Calculated properties

CaSc4Ni5 intermetallic (space group P4/mmm) was studied in HSE06, where its calculated electronic band gap equals 0.00 eV. The (100) surface of Cs2PtH4 (space group P42/mnm) (15.2 Å film) was studied in LDA, where its calculated electronic band gap equals 2.89 eV. SrCa3Ge2O8 (space group Amm2) was studied in vdW-DF3-opt2, where its calculated electronic band gap equals 3.09 eV. Within PBEsol, the (110) surface plane of Pd2AgSn intermetallic (space group Fm-3m) (film thickness 9.0 Å) is found to have a calculated electronic band gap of 0.00 eV. MgZrZn2 intermetallic (space group P4/mmm) was studied in r²SCAN, where its calculated electronic band gap equals 0.00 eV. Within HSE06, a slab model of the (11-20) surface of strontium palladium antimonide SrPdSb (about 9 Å thick, orientation given in the ordered crystal's axes, with phosphorus in place of the outermost antimony) is found to have a calculated electronic band gap of 0.00 eV. A 2D sheet of titanium tin selenide TiSnSe4 (space group C2/m) (4 ML) was studied in vdW-DF-C09, where its calculated electronic band gap equals 0.00 eV. Within r²SCAN, ScCoBN(100) surface (space group P4/nmm) (film thickness 4.9 Å) is found to have a calculated electronic band gap of 0.00 eV. Within HSE12s, a slab model of the (100) surface of Cr5Mn intermetallic (slab thickness ca. 13 Å, Miller indices {100} in the underlying cubic lattice, Mo substitution at the outermost Cr positions) is found to have a calculated electronic band gap of 0.00 eV. Within HSE06, the (100) surface of La3Pt3Ni (space group Imm2) (10.1 Å film) is found to have a calculated electronic band gap of 0.00 eV. Ag3SnSe4 (space group Fmm2) was studied in HSE06, where its calculated electronic band gap equals 0.00 eV. Within r2SCAN+SOC, the (010) surface plane of Ba2SrPd intermetallic (space group Immm) (film thickness 12.1 Å) is found to have a calculated electronic band gap of 0.00 eV. The (110) surface of Zr3Fe2Cu (space group P4/mmm) (6.6 Å film) was studied in r²SCAN, where its calculated electronic band gap equals 0.00 eV. Within HSE06, InSiO3 (space group P-31m) is found to have a calculated electronic band gap of 3.32 eV. Within HSE06, the (11-20) surface plane of barium palladium copper phosphide Ba2PdCuP2 (space group P-6m2) (film thickness 4.2 Å) is found to have a calculated electronic band gap of 0.00 eV. Within HSE06@PBE, ε-InSe (space group P-6m2) is found to have a calculated electronic band gap of 1.02 eV. Experimentally, it has a band gap of 1.31 eV (4 K, near-band-edge photoluminescence peak). NiAs-type NiPo(10-10) surface (film thickness 14.4 Å) was studied in HSE12s, where its calculated electronic band gap equals 0.00 eV. Within HSE06, Ti2Nb2C3N(11-20) surface (space group R-3m) (film thickness 6.2 Å) is found to have a calculated electronic band gap of 0.00 eV. Within r2SCAN+SOC, the (110) surface plane of AuCu intermetallic (space group Pm-3m) (film thickness 8.6 Å) is found to have a calculated electronic band gap of 0.00 eV. Hf4GeC2P (space group P-6m2) was studied in HSEsol, where its calculated electronic band gap equals 0.00 eV. The (11-20) surface of MoCo3Si5 (space group P3m1) (5.7 Å film) was studied in HISS, where its calculated electronic band gap equals 0.00 eV. The (001) surface plane of Co4Ni intermetallic (space group Immm) (film thickness 6.1 Å) was studied in GAM, where its calculated electronic band gap equals 0.00 eV. Within PBEsol, CoPd2Ni5 intermetallic (space group C2/m) is found to have a calculated electronic band gap of 0.00 eV. the platinum tin selenide PtSnSe (space group Pca2_1) was studied in HSE06, where its calculated electronic band gap equals 0.67 eV. Within MS0, ZnInAl10 intermetallic (space group C2/m) is found to have a calculated electronic band gap of 0.00 eV. Within HSE06, AuAsO4 (space group I-4) is found to have a calculated electronic band gap of 3.81 eV. Within r2SCAN+SOC, the (110) surface plane of ZrTa2Nb3 intermetallic (space group P4/mmm) (film thickness 7.0 Å) is found to have a calculated electronic band gap of 0.00 eV. A sheet of TaPt2S3Se3 (space group Cm) (1 layer) was studied in r2SCAN+D3(BJ), where its calculated electronic band gap equals 0.00 eV. Within rev-vdW-DF2, the (001) surface of Au2GeSb (space group Pmmn) (14.8 Å film) is found to have a calculated electronic band gap of 0.00 eV. Within LDA, Mg3BN3 (space group P4/mmm) is found to have a calculated electronic band gap of 0.29 eV. Within optPBE-vdW, HgIn2PbI3Cl (space group Cm) is found to have a calculated electronic band gap of 1.24 eV. Within HSE06, a slab model of the (110) surface of B4CO4 (about 12 Å thick, orientation given in the ordered crystal's axes, with sulfur in place of the outermost oxygen) is found to have a calculated electronic band gap of 3.23 eV.